First-principles data

MgAu2GeSe4 (space group I-4) / DFT-HSE06 / theoretical bandgap energy 0.51 eV
NaRbS (space group P4/nmm, #129) / r²SCAN+rVV10 / theoretical bandgap energy 2.97 eV
SrCrO4 (space group P21/c) / r²SCANh / theoretical bandgap energy 4.05 eV; vs experimental value: optical gap = 2.45 eV (taken as an indirect gap, at an unstated temperature, by optical absorption, on a single crystal)
Cu3O14V4Zn (space group P1, #1) / r²SCAN+U / theoretical bandgap energy 1.33 eV
BaCaTe4 (space group P4/nbm, #125) / DFT-HSE06 / theoretical bandgap energy 0.88 eV
Ba2LaPt (space group P4/nmm, #129) / vdW-DF3-opt2 / theoretical bandgap energy 0.00 eV
GaO3Sc (space group P63cm, #185) / TASK / theoretical bandgap energy 4.88 eV
spinel cobalt rhodite / DFT-r2SCAN / theoretical bandgap energy 1.02 eV
TcV8 (space group I4/mmm, #139) / DFT-r2SCAN / theoretical bandgap energy 0.00 eV
BiO4Sc (space group I41md, #109) / DD-r²SCANH with spin-orbit coupling / theoretical bandgap energy 1.86 eV
Mg4SeTe3 (space group Pmm2, #25) / DFT-HSE06 / theoretical bandgap energy 2.90 eV
monticellite (calcium magnesium orthosilicate) (space group Pnma, #62) / DFT-HSE06 / theoretical bandgap energy 6.55 eV
tetragonal strontium hafnate / G0W0 with spin-orbit coupling / theoretical bandgap energy 6.30 eV; vs experimental value: SrHfO3 (cubic perovskite, Pm-3m): band gap = 6.1 eV
Hg3HfTe2Cl6 (space group P21/c) / DFT-HSE06 / theoretical bandgap energy 3.84 eV
B2CrO6Y (space group R-3, #148) / DFT-HSE06 / theoretical bandgap energy 5.18 eV
Bi2La3Se (space group P-3m1, #164) / DFT-r2SCAN / theoretical bandgap energy 0.00 eV
I8Mn3Na (space group R-3m, #166) / DFT-HSE06 / theoretical bandgap energy 0.00 eV
β-cadmium oxalate / an optimally tuned hybrid with spin-orbit coupling / theoretical bandgap energy 6.66 eV
Sr4Cu3Mn2O4S4 (space group Ibam) / DFT-r2SCAN / theoretical bandgap energy 0.00 eV
La2MoO6 (space group I41/acd, #142) / DFT-HSE06 / theoretical bandgap energy 4.00 eV; vs experimental value: optical gap = 3.65 eV (at an unstated temperature, by reflection spectroscopy, on a powder)
Cl6Li2Th (space group P-31m, #162) / DFT-HSE06 / theoretical bandgap energy 6.23 eV
Cd2MgTe3 (space group Imm2, #44) / r²SCAN+rVV10 / theoretical bandgap energy 1.76 eV
Sb10Se3 (space group R-3m) / DFT-HSE06 / theoretical bandgap energy 0.00 eV
Cu3La2Pd (space group Fmmm, #69) / DFT-r2SCAN / theoretical bandgap energy 0.00 eV